{"formula": "CoCuIn3(11-20) surface", "sg": "P3m1", "case": "6.6 Å slab", "xc": "SevenNet-0 (machine-learned potential)", "surface energy per unit area [J m-2]": 0.68}
{"formula": "SnCdHg2S4", "sg": "I-4", "xc": "r2SCAN", "remark": "doubtful: the cell and its end members may not have kept one structure", "mixing enthalpy with respect to I-42m SnHg3S4 and I-42m SnCd3S4 [meV per atom]": 1.594}
{"formula": "CuAgZnSiS4", "sg": "I-4", "xc": "PET-MAD-S 1.6+D3(BJ) (machine-learned potential)", "V/N [Å³ per atom]": 18.9}
{"formula": "Re2SSe3", "sg": "P-1", "case": "ultrathin sheet, 3-layer", "xc": "MS0", "ionization energy [eV]": 5.38}
{"formula": "Y4CoPd", "sg": "C2/c", "xc": "r²SCAN+rVV10", "V/N [Å³ per atom]": 24.7}
{"formula": "Zr2Pt3Se10", "sg": "C2/m", "case": "ultrathin sheet, 2-layer", "xc": "r²SCAN+D3(BJ)", "cleavage energy [J m-2]": 0.41}
{"formula": "Fe4PtNi3", "sg": "P4/mmm", "case": "neutral Ni vacancy (site 2 of 3), 32-atom cell", "xc": "PBEsol", "electronic density of states near the Fermi level (within about 0.4 eV) [states/eV per atom]": 0.852, "spin polarisation near the Fermi level [%]": -29.69, "net spin magnetic moment per cell [μB]": 51.73, "highest spin moment of any atom [μB]": 2.735}
{"formula": "Na3InP2", "sg": "P21/c", "case": "germanium at the indium position (GeIn) (site 1 of 2), 1 of 8 replaced", "xc": "HSE06", "remark": "doubtful: it includes the strain energy of another functional's geometry", "energy of substitution [eV]": 1.29}
{"formula": "Cd4Zn3S7", "sg": "Imm2", "xc": "PBEsol", "K_0 [GPa]": 68}
{"formula": "Hf4ZrSe8Te2", "case": "neutral zirconium on the hafnium site (ZrHf) (site 2 of 4) in a sheet, 30-atom simulation cell, with respect to the elemental phases", "xc": "LDA", "remark": "doubtful: it includes the strain energy of another functional's geometry", "energy of formation [eV]": -0.05}
{"formula": "Ca2N2I", "sg": "C2/c", "xc": "PET-OMat-S (machine-learned potential)", "K_0 [GPa]": 40}
{"formula": "Ti3AuAl2(110) surface", "sg": "P4/mmm", "case": "4.0 Å slab", "xc": "vdW-DF3-opt1", "remark": "doubtful: it includes the strain energy of another functional's geometry", "surface energy per unit area [J m-2]": 1.89}
{"formula": "SrCaY4S8", "sg": "R3m", "case": "neutral S vacancy (next to 1 Sr and 3 Y), 28-atom cell, from the pure elements", "xc": "PET-OMat-S (machine-learned potential)", "energy of formation [eV]": 4.63}
{"formula": "HfTaGe", "sg": "P4/nmm", "case": "(001) surface, 22.2 Å film", "xc": "r2SCAN", "calculated band-gap energy [eV]": 0.00}
{"formula": "Mo2GaC MAX phase", "sg": "P63/mmc", "xc": "r2SCAN", "a-axis lattice constant [Å]": 3.058, "cell length c [Å]": 13.08, "experiment": "a = 3.01, c = 13.18 Å (powder)"}
{"formula": "ZrSiO4", "sg": "I41/amd", "case": "V substituting for Si, 1 in 8", "xc": "PBEsol", "energy of substitution [eV]": 2.40}